Simulation summary

crystal & symmetry & case & functional & remark & result & experiment \\
\hline
SnSi₂Ge₂O₉ & C2 & - & r²SCAN & - & highest zone-center phonon frequency of the computed cell 1096 cm⁻¹; alloy formation enthalpy from the C2 parent compounds SnGe₄O₉ and SnSi₄O₉ -17.29 meV/atom & - \\
FeB & P-6m2 & +1.5% biaxial strain in the (11-20) plane & LDA & - & DOS near EF (about ±0.2 eV) 0.443 states/eV per atom; mean carrier speed at the Fermi energy 3.608 10⁵ m/s; energy relative to the unstrained structure 7.100 meV/atom; mean in-plane stress (negative in compression) 9.716 GPa & - \\
Pd₂Ni₃Sn₂ & R3̄m & - & r²SCAN+rVV10 & - & volume per atom 14.4 Å³/atom & - \\
Ti₄ZnInC₂ & P6̄m2 & - & HSE06 & - & DOS near EF (about ±0.2 eV) 0.387 states/eV per atom; Hill-averaged shear modulus GH 90.53 GPa; E_Hill 222.8 GPa; elastic stiffness c11 313.8 GPa; elastic stiffness c12 80.19 GPa; elastic stiffness c13 52.87 GPa & - \\
InCl₂Br & C2/m & - & LDA & - & highest zone-center phonon frequency of the computed cell 285.9 cm⁻¹ & - \\
TlSbTeO₆ & P312 & (0001) biaxial strain, ε = -1% & HSE06 & - & calculated energy band gap 3.10 eV & - \\
Na2SnGeCl6 & R3 & - & HSE06 & - & elastic stiffness c13 2.25 GPa; elastic stiffness c33 7.84 GPa; elastic stiffness c44 3.75 GPa; polycrystalline Poisson's ratio ν (Hill average) 0.232; longitudinal acoustic velocity (polycrystalline average) 2.083 km/s; aggregate shear-wave velocity VS 1.231 km/s & - \\
Cd₄Hg₂S₃TeSe₂ & Cm & - & SevenNet-0 (machine-learned potential) & without LO-TO splitting & ω_max(Γ) 257 cm⁻¹ & - \\
Pb₂HfGeN₄ & Cm & - & PBEsol & without LO-TO splitting & ω_max(Γ) 797 cm⁻¹ & - \\
Ruddlesden-Popper Ba₂ZrO₄ & I4/mmm & under uniaxial strain of +2% in the [100] direction, other dimensions fixed & HSE06 & - & calculated smallest valence-to-conduction band gap at the same k-point 4.696 eV & - \\
NaLiZnSe2 & P3m1 & - & PET-OMat-S (machine-learned potential) & - & lowest ω_opt(Γ) (< 0 if imaginary) 72.83 cm⁻¹; average κL at room temperature 2.301 W m-1 K-1; κ_lat ⊥ c at room temperature 2.933 W m-1 K-1; lattice thermal conductivity κL along c at room temperature 1.038 W m-1 K-1; mean phonon thermal conductivity κph at room temperature, excluding phonon-isotope scattering 2.333 W m-1 K-1 & - \\
rhombohedral BaBiO₃ & R3̄ & -1.6% strain applied along the [0001] axis & r²SCAN & - & volume per atom 16.5 Å³/atom & unstrained BaBiO3 (R-3): volume = 16.52 Å³/atom (diffraction) \\